DFT results

- YSi2 (yttrium disilicide) (C2/m): DFT-LDA formation energy per atom -0.64 eV/atom
- hexagonal Al4SiC4: HSE calculated energy gap 1.96 eV [experiment: band gap 2.5 eV (hexagonal wurtzite-type Al4SiC4, phase modulated spectroscopic ellipsometry)]
- Mg4RhCu2Ag (R-3m): GGA-PBEsol density of electronic states g(E) within roughly 0.2 eV on either side of the Fermi level 0.365 states/eV per atom
- La12Zn3Al (P4/mmm): HSE formation energy per atom -0.11 eV/atom
- HMnOI (Pmc2_1), -3% biaxial strain in the (010) plane: DSH largest local magnetic moment (spin contribution) 4.674 μ_B
- ZrMo2SiC4 (P3m1): GGA-PBEsol formation energy per atom 0.12 eV/atom
- ordered Cu2Zn0.5Hg0.5SnSe3Te (Cm), -3% uniaxial strain along [010]: r²SCAN longest Sn bond length in the first coordination shell 2.793 Å, mean lateral strain ε_lat 0.933 %
- Co5Pd (P4/mmm), -1.5% biaxial strain in the (110) plane: EAM (force field) ΔE vs. the undeformed cell 3.113 meV atom⁻¹, direction-averaged in-plane stress σip (positive for tension) -2.937 GPa